* RbAuCl4 (C2/c): r2SCANh theoretical Eg 3.0 eV [experiment: optical gap 2.37 eV (layered ABX4 type, monoclinic, powder absorption spectroscopy)]
* chalcopyrite AgAlSe2, on the r2SCAN structure: evGW0 theoretical Eg 2.8 eV [experiment: band gap 2.55 eV]
* Li2SiO3 (Cmc21), on the r2SCAN structure: evGW0 theoretical Eg 9.4 eV
* LaPO4 (P21/c): MS2 theoretical Eg 5.4 eV [experiment: band gap 8.7 eV]
* Ag8SnSe6 (Pmn21), on the r2SCAN structure: r2SCAN0 (remark: it relaxed far from the starting structure) theoretical Eg 1.7 eV [experiment: band gap 0.82 eV]
* Ba2TbNbO6 (I4/m): PBE (remark: 4f levels left out) theoretical Eg 3.1 eV
* rock-salt TmAs (Fm-3m): HSE06+D3 (remark: 4f levels left out) theoretical Eg 0.0 eV
* Ce2O3 (P-3m1): r2SCAN+rVV10 theoretical Eg 0.5 eV [experiment: band gap 2.4 eV]
* A15 V3Ge: HSEsol theoretical Eg 0.0 eV [experiment: band gap 0 eV (A15, a metal, no gap)]
* orthorhombic CsPbBr3: r2SCAN+D3 theoretical Eg 2.4 eV
* defect chalcopyrite HgGa2S4 (I-4), on the r2SCAN structure: QSGW with the vertex theoretical Eg 3.1 eV [experiment: band gap 2.79 eV]
* cubic pyrochlore AgSbO3, on the r2SCAN structure: HSE06 theoretical Eg 2.1 eV [experiment: band gap 2.3 eV (powder, spectroscopic ellipsometry)]
* NbBr5 (P-1), on the r2SCAN+rVV10 structure: LC-ωPBE theoretical Eg 7.2 eV [experiment: NbBr5 (phase not stated): band gap 2.0 eV]
* chalcopyrite ZnSnAs2, on the r2SCAN+rVV10 structure: HISS theoretical Eg 1.1 eV [experiment: band gap 0.7 eV]
* BaAg2SnS4 (I222), on the r2SCAN structure: LC-ωPBE theoretical Eg 6.1 eV [experiment: optical gap 1.77 eV (at room temperature, by diffuse reflectance, on a polycrystalline sample)]
* rock-salt LiBr (Fm-3m), on the r2SCAN structure: QSGW theoretical Eg 8.7 eV [experiment: band gap 7.6 eV (rock salt, mostly low-temperature values)]
* orthorhombic SiP (Cmc21), on the r2SCAN+rVV10 structure: DD-r2SCANH theoretical Eg 2.0 eV [experiment: band gap 1.71 eV]
* BaMn2Sb2 (I4/mmm): r2SCAN0 theoretical Eg 1.7 eV [experiment: band gap 0.41 eV (tetragonal ThCr2Si2-type, four-probe electrical resistivity)]
* tetragonal CsAuBr3 perovskite (I4/mmm), on the r2SCAN+rVV10 structure: HSE06 theoretical Eg 0.7 eV [experiment: optical gap 1.6 eV (distorted perovskite, optical reflectivity)]
* Ba2HgS5 (Pnma), on the r2SCAN+rVV10 structure: LC-ωPBE theoretical Eg 7.7 eV
* double perovskite Ba2MgWO6 (Fm-3m), on the r2SCAN structure: HSE06 theoretical Eg 4.3 eV
* β-NaFeO2-type LiGaS2, on the r2SCAN structure: PBEsol-1/2 theoretical Eg 4.2 eV [experiment: band gap 4.15 eV (orthorhombic Pna21, single crystal, optical absorption)]
* Ba3Dy2P4S16 (Pbcn), on the r2SCAN structure: DD-RSH-CAM (remark: 4f levels left out) theoretical Eg 4.1 eV
* K4Ge(P2S6)2 (C2/c), on the r2SCAN+rVV10 structure: DD-RSH-CAM with spin-orbit coupling theoretical Eg 4.2 eV [experiment: K4Ge(P2S6)2 (monoclinic): band gap 3.0 eV (single crystal)]